Computed values

tetragonal HfN2Ti (P4/mmm) by AM05 -> volume 10.5 Å³/atom
fluorite-type NiSi2, +2% biaxial strain parallel to (001) by PBEsol -> volume 13.3 Å³/atom; vs lab value: unstrained NiSi2 (Fm-3m): volume = 13.17 Å³/atom (diffraction)
MoIr (P-3m1) by r²SCAN -> volume 15.1 Å³/atom; vs lab value: MoIr (Pmma): volume = 14.64 Å³/atom (diffraction)
orthorhombic MoO6W (Cmm2) by r²SCAN -> volume 14.1 Å³/atom
orthorhombic Ag11CuSn4 (Fmm2) by PBE -> volume 19.1 Å³/atom
hexagonal Co2S6Ta9 (P-62m), +1.5% biaxial strain parallel to (0001) by SevenNet-0 (machine-learned potential) -> volume 18.2 Å³/atom
trigonal MgS4Zn3 (P3m1) by PBEsol -> volume 20.0 Å³/atom
AlB5N3As3 (Cm) by PBEsol -> volume 10.4 Å³/atom
tetragonal Br4K2Pd (P4/mmm) by PET-OMat-S (machine-learned potential) -> volume 36.1 Å³/atom; vs lab value: volume = 33.79 Å³/atom (diffraction)
trigonal As2CdSrZn (P3m1) by PBEsol -> volume 23.5 Å³/atom
rhombohedral O6Pb2TiZr (R3m), -1.6% biaxial strain parallel to (0001) by LDA -> volume 12.7 Å³/atom
HCrSe2 (Cmcm) by PET-OMat-S (machine-learned potential) -> volume 19.0 Å³/atom
zinc-blende GaAs (F-43m), +1.5% uniaxial strain along [110] by PBE -> volume 23.9 Å³/atom; vs lab value: unstrained GaAs (F-43m): volume = 22.59 Å³/atom (diffraction)
ilmenite CdO3Sn by PET-OMAD-S+D3(BJ) (machine-learned potential) -> volume 12.8 Å³/atom
B1 PbSe by SevenNet-l3i5 (machine-learned potential) -> volume 30.1 Å³/atom; vs lab value: volume = 28.67 Å³/atom (298 K, diffraction)
tetragonal ClLaTe (P4/nmm), uniaxially strained by -1.2% along [110] by SCAN -> volume 28.5 Å³/atom
orthorhombic O5Ta2 (Pmm2), uniaxially strained by +0.5% along [001] by PET-OMat-S (machine-learned potential) -> volume 12.8 Å³/atom; vs lab value: unstrained O5Ta2 (Pmmm): volume = 12.73 Å³/atom (diffraction)
tetragonal OSZr (P4/nmm) by r²SCAN -> volume 13.8 Å³/atom; vs lab value: OSZr (P213): volume = 15.40 Å³/atom (diffraction)
cubic Sb (Pm-3m) by PET-MAD-S 1.6 (machine-learned potential) -> volume 29.3 Å³/atom; vs lab value: volume = 31.55 Å³/atom (diffraction)
rhombohedral O6STe (R-3), P = 3 GPa by LDA -> volume 9.0 Å³/atom
hexagonal Mo3ReS8 (P-6m2), -1.2% biaxial strain parallel to (0001) by r²SCAN+D3(BJ) -> volume 17.5 Å³/atom
hexagonal GePt4V (P-6m2) by PBEsol -> volume 14.8 Å³/atom
monoclinic CaO4Zn3 (Pm) by MACE-MPA-0 (machine-learned potential) -> volume 13.7 Å³/atom
trigonal As2BIn2N (P3m1) by PBEsol -> volume 19.1 Å³/atom